First-principles data

We ran G₀W₀@r²SCAN on cubic Laves phase HfNi2 and found that its G0W0 electron lifetime at 2 eV is 3.5 fs, its λ_IMFP of electrons at an energy of 2 eV (G0W0) is 2.28 nm, its λ_IMFP of electrons at an energy of 5 eV (G0W0) is 0.7 nm, its quasihole lifetime at 2 eV from one-shot GW is 4.8 fs and its G0W0 hole inelastic mean free path at 2 eV is 1.0 nm.
When Ti2Nb2C3 (R-3m) (spin-orbit: if heavy) is calculated with isotropic Eliashberg theory in r²SCAN, the isotropic Eliashberg Tc (r2SCAN, SOC-corrected where applicable) is 0.0 K.
When BaSi6ON8 (Imm2) is calculated with DFT-r2SCAN, the E_form is -1.5 eV per atom.
When zircon-type thulium vanadate is calculated with DFT-HSE06 (remark: 4f levels left out), the theoretical minimum vertical gap between the valence and conduction bands is 4.47 eV and the theoretical fundamental gap including spin–orbit effects is 4.47 eV. Experimentally, it has a band gap of 3.7 eV (optical measurement).
When MgRuSn4 (I4/mcm) is calculated with DFT-r2SCAN, the average volume per atom is 22 Å3/atom. Experiment gives it a volume of 21.21 Å³/atom (diffraction).
When YVO2(SeO3)2 (P2_1/c) is calculated with strained cells' levels (r²SCAN, without spin-orbit coupling), the deformation potential Ξ of the conduction band is 0.6 eV.
We ran r²SCAN+rVV10 on La3ZnCl3 (I4132) and found that its average volume per atom is 30 Å3/atom.
When the (021) surface of CaIrO3-type ferric oxide is calculated with r²SCAN+U, the surface energy per unit area is 1.2 J/m^2. In the lab, Fe2O3 (haematite, R-3c) shows a mean surface energy of 1.357 J/m² (surface free energy in vacuo).
When PbMn2Cl6 (P-31m) is calculated with r²SCAN+U+rVV10, the E_form is -1.5 eV per atom.
We ran DFT-r2SCAN on the (010) surface of SrMgF4 (strontium magnesium fluoride) (Cmc2_1) and found that its VBM depth below vacuum is 8.4 eV.
We ran DFT-r2SCAN on V5Se4 (C2/m) and found that its E_form is -0.9 eV per atom.
We ran DFT-r2SCAN on Zr2NiP (P2_1/m) and found that its width of the photon-energy range with indefinite permittivity is 0.00 eV, its C* value in CIELAB colour space is 5, its L* value is 71, its CIE a* is 4, its CIELAB yellow-blue coordinate b* is -2 and its minimum plasma energy over polarizations is 2.02 eV.
We ran DFT-r2SCAN on RbSbTeO6 (Imma) and found that its B0 is 128 GPa.
When Mg3TeSe2 (Cmc2_1) is calculated with r²SCAN+rVV10, the average volume per atom is 28 Å3/atom.
When CeFe2Al8 (Pbam) is calculated with DFT-r2SCAN, the largest local moment is 1.67 μB, the spontaneous magnetization is 0.00 T and the magnitude of the spin polarization at the Fermi level is 0.00 %.
We ran r²SCAN+rVV10, for the best-conducting or the mean polarisation on Ca3Bi2O (Cmcm) and found that its energy of the first plasmon for the polarisation of highest conductivity or averaged over polarisations is 2.63 eV.
We ran DFT-r2SCAN on anhydrite II (calcium sulfate) and found that its optical permittivity ε_opt is 2.59, its lowest zone-center optical phonon frequency is 60 1/cm, its maximum zone-center phonon frequency with LO-TO splitting is 1250 1/cm and its average frequency ω_avg of the polar lattice vibrations is 230 1/cm. As measured, it has an electronic permittivity of 2.5 (anhydrite, polycrystal, at optical frequencies).
When PrGa3(BO3)4 (R32) is calculated with DFT-HSE06 (remark: 4f levels left out), the theoretical band-gap energy is 6.6 eV.
When NaLiMgCl4 (Imma) is calculated with DFT-HSE06, the theoretical minimum vertical gap between the valence and conduction bands is 6.49 eV, the D_calc is 2.02 g/cm³ and the E_hull (compound itself excluded from the hull) is 31 meV/atom.
We ran DFT-HSE06 on GdCuO2 (R-3m) (remark: without scattering by spins) and found that its a-axis lattice thermal conductivity at room temperature (BTE, HSE06) is 19.87 W m-1 K-1, its b-axis lattice thermal conductivity at room temperature (HSE06, phonon BTE) is 19.87 W m-1 K-1, its BTE-predicted c-direction phonon thermal conductivity κph at room temperature in HSE06 is 28.12 W m-1 K-1, its average isotopically pure lattice thermal conductivity at room temperature (BTE, HSE06) is 23.03 W m-1 K-1 and its lattice thermal conductivity along the most conductive direction at room temperature from the Boltzmann transport equation with HSE06 is 28.12 W m-1 K-1.
When ordered Mg0.75Hg0.25O (Cm) is calculated with DFT-HSE06, the theoretical band-gap energy is 2.2 eV.
We ran r²SCAN+D4 on Sb2Se (P-3m1) and found that its B0 is 34 GPa.
We ran r²SCANh on Hg2WO4 (C2/c) (remark: without LO-TO splitting) and found that its highest Γ-point phonon frequency is 929 1/cm.
We ran DFT-HSE06 on Ag3AsS4 (silver thioarsenate) (Pmn2_1) and found that its theoretical minimum vertical gap between the valence and conduction bands is 1.75 eV.
When TiPtZn2 (Fm-3m) is calculated with DFT-r2SCAN, the magnetic moment per atom is 0.0 μB/atom.
When Ti7Ni6 (R-3m) is calculated with DFT-r2SCAN, the shear modulus is 79 GPa and the elastic modulus (E) is 204 GPa.
We ran DFT-r2SCAN on the (021) surface of UAl (Cmcm) and found that its surface energy per unit area is 1.3 J/m^2.
We ran DFT-r2SCAN on Mg6Al7 (R-3m) and found that its magnetic moment per atom is 0.0 μB/atom.
When the (221) surface of Y3InO6 (Cmc2_1) is calculated with DFT-r2SCAN, the surface energy per unit area is 1.2 J/m^2.
When the (100) surface of GdTb(PO4)2 (I-4m2) is calculated with DFT-r2SCAN (remark: 4f levels left out), the VBM depth below vacuum is 7.5 eV.
When the (101) surface of BaBi2Ta2O9 (I4/mmm) is calculated with DFT-r2SCAN, the surface energy per unit area is 1.0 J/m^2.
We ran DFT-r2SCAN on Cd2PI (I-42d) and found that its shear modulus is 12 GPa and its elastic modulus (E) is 31 GPa.